| Formula | Space group | System | Functional | Remark | Incompressibility [GPa] | experimental value |
|---|---|---|---|---|---|---|
| LaCe₂SnO | P4/mmm | - | GGA-PBEsol | - | 81 | - |
| Nb6AlPb | Pm-3 | - | GGA-PBEsol | - | 170 | - |
| ordered Hf₀.₅Zr₀.₅TiNiRu | P4̄m2 | - | HSE06 | - | 185 | - |
| YGaBr6 | Fm-3m | - | GGA-PBEsol | - | 35 | - |
| Sr₂ZrPbO₆ | P2₁/c | - | SevenNet-0 (machine-learned potential) | - | 125 | - |
| LaScO₃ | Imma | - | r²SCAN | - | 162 | - |
| Ba2BiAsO6 | Fm-3m | - | LDA | - | 145 | - |
| V₃Ag₂ | I4/mmm | at the lattice parameters of Ti₃Ag₂ | HSE06 | - | 50 | - |
| TiCrPd₄ | C2/m | - | GGA-PBEsol | not the ground state | 179 | - |
| BaZn₂Si | Pmmn | - | r²SCAN | - | 51 | - |
| Hf₄BO₃ | Pm3̄m | at the lattice parameters of Hf₄BN₃ | r²SCAN | - | 218 | - |
| Na₂NiH₄ | I4/mmm | - | GGA-PBEsol | - | 39 | - |
| MoMn₃B₄ | Pm | - | PET-OMat-S (machine-learned potential) | - | 245 | - |
| wurtzite BeTe | - | - | WC | - | 60 | BeTe (zinc blende (B3), F-43m): bulk modulus = 66.8 GPa (powder, 300 K) |
| Mg₄Sn₃S₇ | Imm2 | - | PET-OMAD-S (machine-learned potential) | - | 65 | - |
| ordered MnNi₂Si₀.₅Ge₀.₅ | P4/mmm | - | GGA-PBEsol | - | 190 | - |